Computed values

- GaAlN2 [#123], uniaxial [001] strain of -2%: DFT-PBEsol (remark: without LO-TO splitting) highest zone-center phonon frequency 684 cm⁻¹
- wurtzite zinc oxide, 7.5 GPa: DFT-PBEsol hole mass (harmonic mean over directions) 0.423 m_e [experiment: ZnO (wurtzite, P63mc) at ambient pressure: hole mass = 0.59 m_e (single value)]
- AlCu [#51]: DFT-PBEsol electron-phonon coupling constant λ 0.183, electrons' mean free path at 300 K 25.91 nm
- CaZn2Sb2 [#164], -1% isotropic strain within the (0001) plane: DFT (r2SCAN) energy relative to the unstrained cell 1.939 meV/atom, mean in-plane stress, positive in tension -1.249 GPa
- hcp Cd [P63/mmc]: DFT (r2SCAN) volume 21.7 Å³ per atom [experiment: volume = 21.59 Å³/atom (diffraction)]
- TaZr2C2N [P3m1]: DFT (r2SCAN) (remark: without LO-TO splitting) highest zone-center phonon frequency 592 cm⁻¹
- CsKF2 [#123]: WC (remark: doubtful: it includes the strain energy of another functional's geometry) energy of mixing from CsF and KF in the Fm-3m structure 48.57 meV/atom
- graphite (carbon) [#194]: rev-vdW-DF2 lattice constant a 2.465 Å, lattice constant c 6.574 Å, density 2.306 g/cm³, mean distance to the nearest neighbour 1.423 Å, shortest distance from C to its first shell of neighbours 1.423 Å, longest distance from C to its first shell of neighbours 1.423 Å [experiment: a = 2.46, c = 6.71 Å (graphite, pyrolytic graphite), density = 3.52 g/cm³ (hexagonal diamond (lonsdaleite, 2H), theoretical density from lattice constants)]
- Ti2HfCN2 [#107]: DFT-PBEsol elastic constant C33 534.6 GPa, elastic constant C44 168.6 GPa, Drude plasma energy (mean over directions) 5.782 eV, Drude plasma energy (in the basal plane) 6.532 eV, Drude plasma energy (along c) 3.870 eV, resistivity times mean free path, ρλ (mean over directions) 9.784 10⁻¹⁶ Ω m²
- W2Nb [I4/mmm]: DFT-PBEsol resistivity times mean free path, ρλ (in the basal plane) 8.681 10⁻¹⁶ Ω m², resistivity times mean free path, ρλ (along c) 10.55 10⁻¹⁶ Ω m²
- bcc rubidium, +1.6% isotropic strain within the (001) plane: PBE+SOC resistivity times mean free path, ρλ (in the basal plane) 22.47 10⁻¹⁶ Ω m², resistivity times mean free path, ρλ (along c) 22.48 10⁻¹⁶ Ω m², energy relative to the unstrained cell 0.612 meV/atom, mean in-plane stress, positive in tension 0.113 GPa
- Cs2SnBr4Cl2 [#139]: DFT (LDA) mean electron effective mass 0.42 electron masses